First-principles data

crystal; symmetry; functional; result; measured
Ir3Ge7-type molybdenum antimonide; -; r2SCAN meta-GGA; "ħΩ_p 2.4 eV; rms Fermi velocity 0.24 ×10⁶ m/s; ħω_ln 10 meV; λ-weighted rms phonon frequency √⟨ω²⟩ 14 meV; λ⟨ω²⟩ 230 meV²; energy below which phonons contribute 50% of the EPC constant λ 11 meV"; -
NiSi₂P₃; Imm2; r2SCAN meta-GGA; "ħΩ_p 2.6 eV; rms Fermi velocity 0.47 ×10⁶ m/s; DOS at EF summed over both spin channels 0.21 per eV per atom; total e–ph coupling constant 0.20; transport electron-phonon coupling constant 0.23; energy below which phonons contribute 50% of the transport coupling constant λtr 15 meV"; -
La-Ni-Ga compound La₂NiGa₁₀; I4/mmm; r2SCAN meta-GGA; "ħΩ_p 3.4 eV; rms Fermi velocity 0.63 ×10⁶ m/s; DOS at EF summed over both spin channels 0.21 per eV per atom; total e–ph coupling constant 0.27; transport electron-phonon coupling constant 0.29; energy below which phonons contribute 50% of the transport coupling constant λtr 12 meV"; -
scandium platinum silicide ScPt₅Si; P4/mmm; r2SCAN meta-GGA; "ħΩ_p 4.5 eV; rms Fermi velocity 0.62 ×10⁶ m/s; ħω_ln 14 meV; λ-weighted rms phonon frequency √⟨ω²⟩ 18 meV; λ⟨ω²⟩ 60 meV²; energy below which phonons contribute 50% of the EPC constant λ 12 meV"; -
Ba-Sr-Pd-In compound BaSrPd₂In₄; Amm2; r2SCAN meta-GGA; "ħΩ_p 3.9 eV; rms Fermi velocity 0.63 ×10⁶ m/s; DOS at EF summed over both spin channels 0.38 per eV per atom; total e–ph coupling constant 0.34; transport electron-phonon coupling constant 0.34; energy below which phonons contribute 50% of the transport coupling constant λtr 9.3 meV"; -
ScZrBi; P4/nmm; PBEsol + spin-orbit coupling; "a-axis plasma energy 3.9 eV; ħω_p,c 1.9 eV"; -
palladium selenide Pd₅Se₄; P2₁/c; DFT (PBEsol); "ħΩ_p 2.8 eV; rms Fermi velocity 0.38 ×10⁶ m/s; DOS at EF summed over both spin channels 0.38 per eV per atom; total e–ph coupling constant 0.26; transport electron-phonon coupling constant 0.26; energy below which phonons contribute 50% of the transport coupling constant λtr 12 meV"; -
zirconium sulfide Zr₃S; Cmcm; r2SCAN meta-GGA; "a-axis plasma energy 2.7 eV; plasma frequency along the b axis 2.7 eV; ħω_p,c 2.4 eV"; -
AlZr₄C₂S; P6̄m2; r2SCAN meta-GGA; "ħΩ_p 3.0 eV; rms Fermi velocity 0.50 ×10⁶ m/s; ħω_ln 22 meV; λ-weighted rms phonon frequency √⟨ω²⟩ 31 meV; λ⟨ω²⟩ 200 meV²; energy below which phonons contribute 50% of the EPC constant λ 22 meV"; -
Ag-Sn compound Ag₃Sn; Imm2; r2SCAN meta-GGA; "ħΩ_p 7.2 eV; rms Fermi velocity 1.18 ×10⁶ m/s; DOS at EF summed over both spin channels 0.27 per eV per atom; total e–ph coupling constant 0.40; transport electron-phonon coupling constant 0.41; energy below which phonons contribute 50% of the transport coupling constant λtr 8.3 meV"; -
dimolybdenum carbide (Mo₂C); P3̄1m; r2SCAN meta-GGA; "ħΩ_p 4.7 eV; rms Fermi velocity 0.41 ×10⁶ m/s; DOS at EF summed over both spin channels 0.64 per eV per atom; total e–ph coupling constant 1.03; transport electron-phonon coupling constant 1.01; energy below which phonons contribute 50% of the transport coupling constant λtr 19 meV"; Mo2C (Pbcn): electron–phonon coupling constant = 0.51 (polycrystal, by McMillan's formula, inverted McMillan formula)
Zr-Hg compound ZrHg₃; Pm3̄m; r2SCAN meta-GGA; "ħΩ_p 4.7 eV; rms Fermi velocity 0.47 ×10⁶ m/s; DOS at EF summed over both spin channels 0.82 per eV per atom; total e–ph coupling constant 0.63; transport electron-phonon coupling constant 0.78; energy below which phonons contribute 50% of the transport coupling constant λtr 7.4 meV"; -
Ba-Au-Al compound BaAuAl₂; Cmcm; PBEsol + spin-orbit coupling; "a-axis plasma energy 4.4 eV; plasma frequency along the b axis 3.1 eV; ħω_p,c 3.8 eV"; -
HfZr5; P6/mmm; r2SCAN meta-GGA; "a-axis plasma energy 3.8 eV; ħω_p,c 3.9 eV"; -
Sc4RhGa12; Im-3m; r2SCAN meta-GGA; "ħΩ_p 4.0 eV; rms Fermi velocity 0.65 ×10⁶ m/s; DOS at EF summed over both spin channels 0.25 per eV per atom; total e–ph coupling constant 0.33; transport electron-phonon coupling constant 0.33; energy below which phonons contribute 50% of the transport coupling constant λtr 17 meV"; -
CuHfSiAs; P4/nmm; r2SCAN meta-GGA; "a-axis plasma energy 4.1 eV; ħω_p,c 2.0 eV"; -